Compound, Symmetry, System, Method, Result, observed
monoclinic Y3ScBi4O12, Pm, -, r²SCAN+D3(BJ), mean electron effective mass 0.93 m_e, -
monoclinic IrCo2Ni2, C2/m, -, DFT (PBEsol), net magnetic moment 0.9 μB/atom, -
cubic TiCo2Ge, Pm-3m, -, DFT (r2SCAN), net magnetic moment 0.5 μB/atom, "TiCo2Ge (L2_1 Heusler, Fm-3m): saturation moment per atom 0.485 μB (5 K, SQUID magnetometry)"
tetragonal Nb4TaC4, I4/m, -, MACE-MPA-0 (machine-learned potential), lowest optical phonon at the zone centre (negative if imaginary) 93.72 cm⁻¹, -
trirutile ZnTa2O6, -, -, MACE-MPA-0 (machine-learned potential), lowest optical phonon at the zone centre (negative if imaginary) 41.16 cm⁻¹, -
tetragonal LaCuF4, P4/mmm, -, TASK, mean electron effective mass 0.65 m_e, -
C10H12N2Se4, P-1, -, HSE06+BSE, binding energy of the lowest direct exciton 1.569 eV; energy of the lowest bright exciton 2.609 eV, -
monoclinic C4H7I2NSe2, Cc, fixed C4H7I2NS2 cell, hybrid DFT (HSE06), calculated smallest direct gap 3.202 eV; hole mass (harmonic mean over directions) 4.085 m_e, -